Experiment gives Mg0.25Zn0.75Te (alloy, F-43m) a band gap of 2.4 eV (UV-vis-NIR transmittance). With G0W0 with spin-orbit coupling, we obtain for ordered Mg0.25Zn0.75Te (space group P-43m, #215) a computed band gap of 2.4 eV.

With hybrid DFT (HSE06), we obtain for ordered NaSn0.75Ge0.25P (space group P3m1, #156) a computed band gap of 1.1 eV.

Calculations on Nb4C5 (space group P4/mmm, #123) with DFT (r2SCAN) yield a computed band gap of 0.0 eV.

Calculations on Bi2O5 (space group C2/c) with HSE06 with spin-orbit coupling yield a computed band gap of 0.4 eV.

With DFT (r2SCAN), we obtain for Lu2O2(CN2) (space group P-3m1) a computed band gap of 4.3 eV.

With GW (G0W0 from r²SCAN), we obtain for NbSnO3F (space group Pna2_1, #33) (start: r²SCAN) a computed band gap of 4.0 eV.

With DFT (r2SCAN), we obtain for SrB2O3F2 (space group P2_1/c, #14) a computed band gap of 8.0 eV.

Calculations on GdNaCs2H2F4 (space group P-3m1, #164) with hybrid DFT (HSE06) yield a computed band gap of 3.9 eV.

With DFT (r2SCAN), we obtain for RuSn2SrBa3O10 (space group P4/nmm, #129) a computed band gap of 0.0 eV.

Calculations on InZn2Li4SbS8 (space group P2, #3) with hybrid DFT (HSE06) yield a computed band gap of 2.1 eV.

With DFT (r2SCAN), we obtain for MoHfB4 (space group P6/mmm, #191) a computed band gap of 0.0 eV.

Calculations on SiPN (space group Pnma, #62) with hybrid DFT (HSE06) yield a computed band gap of 1.1 eV.